DFT results

At the GGA-PBE level, bilayer Ruddlesden-Popper Mo2Sr3O7 ((001)-plane biaxial strain: -2%) shows a unit-cell parameter a of 3.916 Å, a lattice parameter c of 20.97 Å, a ρ of 5.853 g/cm3, an avg. NN distance rNN of 2.136 Å, a smallest first-neighbour distance of strontium of 2.462 Å and a longest Sr–X distance (X = first-shell neighbor) of 2.816 Å. As measured, unstrained Mo2Sr3O7 (I4/mmm) has a = 3.967, c = 20.588 Å (powder, X-ray diffraction).
At the GGA-PBE level, Mn3Co3S8 in R-3m (-1.2% biaxial strain in the (0001) plane) shows a unit-cell parameter a of 6.644 Å, a lattice parameter c of 16.78 Å, a ρ of 4.646 g/cm3, an avg. NN distance rNN of 2.190 Å, a smallest first-neighbour distance of manganese of 2.333 Å and a longest Mn–X distance (X = first-shell neighbor) of 2.344 Å.
According to GGA-PBE, fluorite-type lanthanum dihydride has a unit-cell parameter a of 5.660 Å, a ρ of 5.163 g/cm3 and an avg. NN distance rNN of 2.451 Å. Measurements on it find a = 5.666 Å (fluorite, 298 K) and a density of 5.14 g/cm³ (fcc).
According to GGA-PBEsol, Sn3Cu2Ni6Pd in P-3m1, #164 has a unit-cell parameter a of 4.192 Å, a lattice parameter c of 10.32 Å, a ρ of 9.963 g/cm3, an avg. NN distance rNN of 2.522 Å, a smallest first-neighbour distance of nickel of 2.498 Å and a longest Ni–X distance (X = first-shell neighbor) of 3.135 Å.
At the GGA-PBE level, Al2NiTi in Fm-3m, #225 shows a unit-cell parameter a of 6.100 Å, a ρ of 4.697 g/cm3 and an avg. NN distance rNN of 2.641 Å.
At the rev-vdW-DF2 level, GeBi4Te7 in P-3m1 shows a unit-cell parameter a of 4.389 Å, a lattice parameter c of 23.98 Å, a ρ of 7.476 g/cm3, an avg. NN distance rNN of 3.083 Å, a smallest first-neighbour distance of tellurium of 3.024 Å and a longest Te–X distance (X = first-shell neighbor) of 3.277 Å. When it is measured, a = 4.348, c = 23.92 Å and the density is 7.61 g/cm³ (hexagonal).
According to GGA-PBE, Mg4As2O9 in P-3, #147 (8 GPa) has a unit-cell parameter a of 5.002 Å, a lattice parameter c of 13.38 Å, a ρ of 4.478 g/cm3, an avg. NN distance rNN of 1.874 Å, a smallest first-neighbour distance of arsenic of 1.766 Å and a longest As–X distance (X = first-shell neighbor) of 1.926 Å.
At the GGA-PBE level, Co4V2TiZrSi4 in Pm, #6 shows a unit-cell parameter a of 6.135 Å, a b-axis lattice constant of 3.660 Å, a lattice parameter c of 6.944 Å, a ρ of 6.274 g/cm3, an avg. NN distance rNN of 2.370 Å and a lattice parameter β (conventional cell) of 90.36 deg.